Simulation summary

When ordered Ga$_{0.75}$Al$_{0.25}$P in Amm2, orthorhombic (under 3 GPa) is calculated with DFT (PBEsol), the cell parameter a is 3.810 angstrom, the unit cell dimension b is 7.619 angstrom, the lattice constant c is 10.77 angstrom, the density ρ is 3.826 g/cc, the mean nearest-neighbour (NN) spacing is 2.331 angstrom and the shortest center-to-vertex distance in the P coordination polyhedron is 2.330 angstrom.

We ran DFT (PBEsol) on Cr6Cu2CN in Fm-3m (+2.4% biaxial strain in the (111) plane) and found that its cell parameter a is 7.572 angstrom, its density ρ is 7.128 g/cc, its mean nearest-neighbour (NN) spacing is 2.035 angstrom, its shortest center-to-vertex distance in the Cr coordination polyhedron is 1.884 angstrom, its first-shell Cr bond distance (max.) is 1.902 angstrom and its out-of-plane strain ε$_⊥$ for the (111) orientation is -2.648 %.

When SrAl2HfO6 in P-3m1 is calculated with DFT (PBE), the cell parameter a is 3.506 angstrom, the lattice constant c is 11.53 angstrom, the density ρ is 5.629 g/cc and the mean nearest-neighbour (NN) spacing is 1.935 angstrom.

We ran DFT (PBEsol) on Ga4PAs3 in Pm (at 1 GPa) and found that its cell parameter a is 6.481 angstrom, its unit cell dimension b is 3.933 angstrom, its lattice constant c is 6.807 angstrom, its density ρ is 5.117 g/cc, its mean nearest-neighbour (NN) spacing is 2.393 angstrom and its shortest center-to-vertex distance in the As coordination polyhedron is 2.419 angstrom.

When VInAs in C2, monoclinic is calculated with DFT (PBEsol), the cell parameter a is 4.695 angstrom, the unit cell dimension b is 10.10 angstrom, the lattice constant c is 6.672 angstrom, the density ρ is 7.582 g/cc, the mean nearest-neighbour (NN) spacing is 2.566 angstrom and the β (conventional cell) is 91.05 deg.

When TiNb2TaSi4 in Pmm2 is calculated with DFT (PBEsol), the cell parameter a is 3.351 angstrom, the unit cell dimension b is 7.795 angstrom, the lattice constant c is 4.688 angstrom, the density ρ is 7.145 g/cc, the mean nearest-neighbour (NN) spacing is 2.600 angstrom and the shortest center-to-vertex distance in the Si coordination polyhedron is 2.575 angstrom.

When LuSnPBr in R3m, rhombohedral (ε_[0001] = +1.5%, uniaxial) is calculated with rVV10, the cell parameter a is 3.867 angstrom, the lattice constant c is 26.27 angstrom, the density ρ is 5.923 g/cc, the mean nearest-neighbour (NN) spacing is 2.811 angstrom, the shortest center-to-vertex distance in the Br coordination polyhedron is 2.923 angstrom and the first-shell Br bond distance (max.) is 2.923 angstrom.

We ran PBE+U on LuRe$_2$FeO$_8$ in P2/c, monoclinic and found that its cell parameter a is 5.264 angstrom, its unit cell dimension b is 5.647 angstrom, its lattice constant c is 10.78 angstrom and its β (conventional cell) is 115.4 deg.

We ran DFT (PBEsol) on CaSO4 in F-43m (at 1 GPa) and found that its cell parameter a is 8.409 angstrom, its density ρ is 1.521 g/cc, its mean nearest-neighbour (NN) spacing is 1.592 angstrom, its shortest center-to-vertex distance in the Ca coordination polyhedron is 2.163 angstrom, its first-shell Ca bond distance (max.) is 2.163 angstrom and its ΔV/V$_0$ is -1.968 %. Measurements on CaSO4 (anhydrite, Cmcm) at ambient pressure find a density of 3 g/cm³ (from specific gravity).

When Nb$_4$CN$_3$ in Imm2, orthorhombic (ε_[010] = +3.6%, uniaxial) is calculated with DFT (PBEsol), the cell parameter a is 2.939 angstrom, the unit cell dimension b is 11.80 angstrom, the lattice constant c is 5.090 angstrom, the density ρ is 8.010 g/cc, the mean nearest-neighbour (NN) spacing is 2.243 angstrom and the shortest center-to-vertex distance in the C coordination polyhedron is 2.240 angstrom.

When NbMnB4 in Pmmm (-3% uniaxial strain along [010]) is calculated with DFT (PBEsol), the cell parameter a is 3.064 angstrom, the unit cell dimension b is 3.070 angstrom, the lattice constant c is 5.243 angstrom, the density ρ is 6.434 g/cc, the mean nearest-neighbour (NN) spacing is 1.917 angstrom and the shortest center-to-vertex distance in the Mn coordination polyhedron is 2.288 angstrom.

We ran DFT (PBEsol) on In$_5$Cl$_9$ in R$\bar{3}$c, rhombohedral (under 6 GPa) and found that its cell parameter a is 11.62 angstrom, its lattice constant c is 15.98 angstrom, its density ρ is 4.759 g/cc, its mean nearest-neighbour (NN) spacing is 2.588 angstrom, its shortest center-to-vertex distance in the In coordination polyhedron is 2.387 angstrom and its first-shell In bond distance (max.) is 3.260 angstrom. In experiments on In5Cl9 (R-3c) at ambient pressure, a = 12.343, c = 17.831 Å (diffraction).

When Co$_2$MoVP$_4$ in P$\bar{6}$m2, hexagonal is calculated with DFT-LDA, the cell parameter a is 3.234 angstrom, the lattice constant c is 10.91 angstrom, the density ρ is 6.529 g/cc, the mean nearest-neighbour (NN) spacing is 2.264 angstrom, the shortest center-to-vertex distance in the Mo coordination polyhedron is 2.446 angstrom and the first-shell Mo bond distance (max.) is 2.746 angstrom.

We ran DFT (PBEsol) on Ni$_2$GaSb in Pmn2$_1$, orthorhombic (ε_[001] = -1.2%, uniaxial) and found that its cell parameter a is 3.648 angstrom, its unit cell dimension b is 5.562 angstrom, its lattice constant c is 5.796 angstrom, its density ρ is 8.724 g/cc, its mean nearest-neighbour (NN) spacing is 2.420 angstrom and its shortest center-to-vertex distance in the Ni coordination polyhedron is 2.380 angstrom.

We ran DFT (PBE) on HfMoO$_5$ in Pm, monoclinic (ε_[100] = -1.5%, uniaxial) and found that its cell parameter a is 3.905 angstrom, its unit cell dimension b is 3.799 angstrom, its lattice constant c is 6.609 angstrom, its density ρ is 6.078 g/cc, its mean nearest-neighbour (NN) spacing is 1.891 angstrom and its shortest center-to-vertex distance in the O coordination polyhedron is 1.771 angstrom.

When Mo$_6$IrPt in Pm$\bar{3}$, cubic is calculated with DFT (PBE), the cell parameter a is 5.001 angstrom, the density ρ is 12.78 g/cc, the mean nearest-neighbour (NN) spacing is 2.565 angstrom, the shortest center-to-vertex distance in the Ir coordination polyhedron is 2.793 angstrom and the first-shell Ir bond distance (max.) is 2.793 angstrom.